According to GGA-PBE, a neutral C antisite on the Ge site in Si3C2Ge in C2 (36-atom simulation cell, with respect to the elemental phases) has a defect formation energy of -1.63 eV.
At the vdW-DF-cx level, the (10-10) surface plane of VTi2CN2 in P-3m1 (7.8 Å thick film) (remark: doubtful) shows a density of states within about 0.2 eV of the Fermi level of 0.575 states/eV per atom.
According to MACE-MPA-0 (machine-learned potential), WMoN2 in Imm2 has a volume of 9.9 Å³ per atom.
At the GGA-PBE level, a Sn substitutional on Al (next to 2 Co and 6 Ni) in intermetallic CoNi2Al3 in P-3m1 (1 out of 18) (remark: doubtful: it includes the strain energy of another functional's geometry) shows a substitution energy of 1.85 eV.
At the r²SCAN level, the (110) surface of CoNiAl2 in P4/mmm (5.9 Å film) shows a density of states within about 0.2 eV of the Fermi level of 0.585 states/eV per atom.
According to MACE-MPA-0 (machine-learned potential), the scandium bismuth aluminum oxide Sc2BiAlO6 in R-3 has a shear modulus (Hill average) of 65.70 GPa, a Young's modulus (Hill average) of 170.9 GPa, an elastic constant C11 of 295.9 GPa, an elastic constant C12 of 133.3 GPa, an elastic constant C13 of 64.89 GPa and an elastic constant C33 of 209.8 GPa.
According to r²SCAN, the lutetium osmium silicide LuOs2Si2 in I4/mmm has a density of states within about 0.2 eV of the Fermi level of 0.559 states/eV per atom.
As measured, bulk Al4SiO8 (mullite, Pbam) has a band gap of 7.7 eV (single crystal, 2:1-mullite). According to RPBE, the (001) surface plane of Al4SiO8 in C2/m (7.4 Å thick film) has a calculated smallest direct gap of 2.534 eV.
According to GGA-PBE, the (001) surface plane of lanthanum cadmium tin oxide La2CdSnO6 in P21/c (9.0 Å thick film) has an ionization potential of 5.46 eV.
At the GGA-PBE level, the (100) surface plane of strontium zirconium titanium oxide Sr2ZrTiO6 in I4/m (5.6 Å thick film) shows an ionization potential of 5.32 eV.
Experiment gives ThOSe (P4/nmm) a band gap of 1.65 eV (single crystal, single-crystal optical absorption). According to HSE, ThOSe in P4/nmm has a calculated band gap of 1.65 eV.
At the r2SCAN+rVV10 level, the (110) surface plane of vanadium nitride VN in F-43m (13.8 Å thick film) shows a density of states within about 0.2 eV of the Fermi level of 0.763 states/eV per atom.
At the AM05 level, an O substitutional on C in hafnium zirconium carbide HfZrC2 in R-3m (1 out of 14) (remark: doubtful: it includes the strain energy of another functional's geometry) shows a substitution energy of -4.27 eV.
According to PET-OMAD-S (machine-learned potential), the (11-20) surface plane of Sn2GeSi in P3m1 (H-terminated 6.3 Å slab) has a surface energy relative to the bulk and H2 molecules of 0.194 J/m².
At the PBE+D3(BJ) level, a sheet of GeSe2 in P-3m1 (1 layer) shows a cleavage energy of 0.39 J/m².
When bulk AlN (zincblende, F-43m) is measured, the band gap is 5.34 eV. According to HSE, the (110) surface plane of zinc-blende AlN (4.6 Å thick film) has a calculated band gap of 2.80 eV.